DFT results

| Crystal | Symmetry | Case | Theory | Remark | top zone-centre optical mode [cm⁻¹] | expt. |
|---|---|---|---|---|---|---|
| SiGe | R3m, rhombohedral | - | MACE-MPA-0 (machine-learned potential) | without LO-TO splitting | 403 | Si0.5Ge0.5 (diamond-type random alloy, Fd-3m): highest zone-centre phonon 490 cm⁻¹ (film, 300 K, Raman scattering) |
| MgZn3O4 | Cm, monoclinic | (100) in-plane biaxial strain of +2.4% | rigid-ion Morse (force field) | without LO-TO splitting | 637 | - |
| Hf2CN | P4/mmm | -0.8% biaxial strain in the (001) plane | DFT-PBEsol | without LO-TO splitting | 574 | - |
| ZrCd2 | Fd-3m, cubic | - | DFT (LDA) | without LO-TO splitting | 261 | - |
| In2GaAlS6 | P-6m2 | - | DFT-PBEsol | without LO-TO splitting | 443 | - |
| LuNbO4 | P-4m2, tetragonal | - | DFT-PBEsol | without LO-TO splitting | 656 | - |
| YHf2Zr | Pmm2, orthorhombic | uniaxially strained by +1.2% along [001] | DFT-PBEsol | without LO-TO splitting | 172 | - |
| ScAl2N3 | Immm | - | DFT-PBEsol | without LO-TO splitting | 667 | - |
| Ca2Cu3O5 | Immm, orthorhombic | - | CHGNet 0.3.0 (machine-learned potential) | without LO-TO splitting | 510 | - |
| TiRuIrAl | P4mm, tetragonal | - | DFT-r2SCAN | without LO-TO splitting | 425 | - |
| L21 MnRh2Ge | - | - | PET-OMat-S (machine-learned potential) | without LO-TO splitting | 229 | - |
| Bi2FeAlO6 | R3 | - | DFT-PBEsol | without LO-TO splitting | 672 | - |
| B1 ZrN | - | uniaxially strained by +0.75% along [001] | DFT-PBEsol | without LO-TO splitting | 503 | - |
| LiNa7O4 | C2/m, monoclinic | - | MACE-MPA-0 (machine-learned potential) | without LO-TO splitting | 754 | - |
| B2PN | - | two-dimensional structure, biaxially strained in plane by +1.5% | DFT-PBEsol | without LO-TO splitting | 1181 | - |
| Ti2SnO6 | C222, orthorhombic | constrained to the SnGe2O6 lattice | DFT-PBEsol | without LO-TO splitting | 1070 | - |